Calculated properties

r2SCAN+D4 predicts that CuTe in R-3m has a mean atomic volume of 23.4 Å³/atom. When CuTe (Pmmn) is measured, the volume is 22.45 Å³/atom (diffraction).
PBEsol predicts that PbHg₂Sc₃Hf₃N₅ in #160 has a calculated energy gap of 0.00 eV.
r2SCAN predicts that the (001) surface of Zr₃Ni in #121 has a WF of 3.20 eV.
HSE06 predicts that YZnAsO in #166 has a calculated energy gap of 1.52 eV. Experiment gives YZnAsO (P4/nmm) a band gap of 1.9 eV (optical).
r2SCAN+rVV10 gives Be3TeSe2 in Cc a heat of formation of -0.76 eV/atom.
r2SCAN+rVV10 predicts that the (103) surface of AcCuBi₂ in #139 has a surface formation energy of 0.87 J/m^2.
HSE06 predicts that BaBi₂O₆ in #193 has a mean atomic volume of 17.3 Å³/atom.
r2SCAN+rVV10 predicts that KSr₂YPtZn₃ in #187 has a mean atomic volume of 32.5 Å³/atom.
HSEsol gives Mg₁₁Hg₄GeTe₁₆ in #25 a mean atomic volume of 33.5 Å³/atom.
r2SCAN predicts that Mn2InN in I4/mmm has an incompressibility of 84 GPa.
OFR2 predicts that zinc-blende MnN in F-43m has a heat of formation of -0.49 eV/atom.
r2SCANh gives RaCd₃₀S₃₁ in #148 a net spin moment of 0.00 μB/atom.
HSE06 gives Mg₂Zr₅O₁₂ in #1 a calculated minimum vertical gap between the valence and conduction bands of 5.65 eV and a calculated band gap including spin-orbit coupling of 5.62 eV.
r2SCAN predicts that Lu₂Ni₁₇ in #194 has a crystal density of 9.80 g cm⁻³, an energy above the convex hull of competing phases of 11 meV atom⁻¹, a crystal binding energy relative to isolated atoms of 4.80 eV/atom and a DOS at the Fermi level of 1.01 per eV per atom. As measured, it has a density of 9.591 g/cm³ (from lattice constants).
r2SCAN predicts that the (201) surface of YNi₄As₂ in #136 (spin-restricted) has a surface formation energy of 1.48 J/m^2.
HSE06 gives hafnium germanate in #141 a mean atomic volume of 11.6 Å³/atom. As measured, HfGeO4 (I41/a) has a volume of 10.34 Å³/atom (diffraction).